At the PBE level, Ni3Al2Sb2 [Cm] (+1.2% shear strain between [001] and [010]) shows a mean nearest-neighbor separation of 2.498 Å, a shortest Al nearest-neighbour distance of 2.458 Å and a longest Al–X distance (X = first-shell neighbor) of 3.185 Å.
At the PBEsol level, K2NiF4-type potassium tetrafluorocobaltate(II) shows a V/N of 15.0 Å3/atom.
According to SCAN, Cu1 Ge3 Te4 [Cmmm] (remark: doubtful: it includes the strain energy of another functional's geometry) has a heat of formation of 0.00 eV/atom.
At the vdW-DF-cx level, Ga4 Pb1 Si1 [R3m] shows a density of states N(E) averaged over approximately E_F ± 0.2 eV of 0.441 states/eV per atom.
At the r2SCAN level, Al1 La2 O6 Y1 [C2/m] shows a CBM effective mass of 1.17 m_0.
According to r2SCAN, Hf1 Nb1 O6 Sr2 [P4/mmm] has a density of states N(E) averaged over approximately E_F ± 0.2 eV of 0.274 states/eV per atom.
At the rigid-ion Morse (force field) level, cubic calcium zirconate [Pm3̄m] shows a V/N of 14.0 Å3/atom. Experiment gives CaZrO3 (Pm-3m) a volume of 12.99 Å³/atom (diffraction).
At the r2SCAN level, a two-dimensional crystal of cadmium iodide shows a calculated bandgap energy of 2.93 eV.
At the PW91 level, neodymium cuprate [I4/mmm] shows a total magnetic moment per atom of 0.82 μB/atom.
At the MS2 level, Ba1 Hg1 [Pm3̄m] shows a density of states N(E) averaged over approximately E_F ± 0.2 eV of 0.736 states/eV per atom and a ⟨v_F⟩ of 6.309 10⁵ m/s.
According to LDA, In1 Mo3 Te3 [P6₃/m] (+2% uniaxial strain along [11-20]) has a V/N of 24.5 Å3/atom.
At the PBEsol level, Na2SrGeS4 [I-42m] (-1.5% uniaxial strain along [001]) shows a calculated bandgap energy of 2.46 eV. In the lab, unstrained Na2SrGeS4 (R3c) shows a band gap of 3.8 eV (powder, optical absorption edge).